Calculated properties

Calculations on LiSrP (lithium strontium phosphide) (P-6m2) with SevenNet-0 (machine-learned potential) yield a volume of 23 Å³/atom. With HSE06, we obtain for YPdAu4 intermetallic (R3m) a density of states within about 0.4 eV of the Fermi level of 0.381 states/eV per atom. With EAM (force field), we obtain for Ti3MoCo2 intermetallic (P4/mmm) a shear modulus (Hill average) of 51.56 GPa, a Young's modulus (Hill average) of 137.5 GPa, an elastic constant C11 of 173.8 GPa, an elastic constant C12 of 119.3 GPa, an elastic constant C13 of 122.9 GPa and an elastic constant C33 of 161.6 GPa. Calculations on a neutral vanadium antisite on the Mo site (site 1 of 3) in TaVMo6 intermetallic (P4/mmm) (32-atom cell, from the pure elements) with HSE06 (remark: doubtful: it includes the strain energy of another functional's geometry) yield a formation energy of -0.1 eV. Calculations on zinc-blende CuCl with r2SCAN+D4 yield a volume of 19 Å³/atom. As measured, it has a volume of 19.90 Å³/atom (diffraction). With PBEsol, we obtain for a neutral V_Au center in BaMgAuZn intermetallic (R3m) (32-atom cell) a density of states within about 0.4 eV of the Fermi level of 0.617 states/eV per atom. Calculations on the (10-10) facet of LaVN2 (lanthanum vanadium nitride) (P3121) (6.4 Å film) with PBEsol yield a magnetic moment of 0.2 μB/atom. Calculations on a Zn_Cu center (next to 3 Cu and 3 Si) in Ca2Cu4SiGe (P-3m1) (1 in 16) with r2SCAN yield a lattice constant a of 4.114 Å, a lattice constant c of 9.897 Å, a mean distance from the doped site to its 6 nearest neighbours of 2.561 Å and a change in volume per atom of 0.300 %. With HSE12, we obtain for Hf2S2SeTe (P1) a density of states within about 0.4 eV of the Fermi level of 0.087 states/eV per atom. Calculations on PtAgO2 (platinum silver oxide) (P2/m) with PBEsol yield a volume of 13 Å³/atom. With BEEF-vdW, we obtain for the (10-11) facet of Fe2Co3 intermetallic (R-3m) (6.4 Å film) (remark: not the ground state) a magnetic moment of 2.1 μB/atom. Calculations on the (001) facet of Ti2TaNb8 intermetallic (C2/m) (12.3 Å film) with HSE06 (remark: doubtful: it includes the strain energy of another functional's geometry) yield a surface energy of 2.4 J/m2.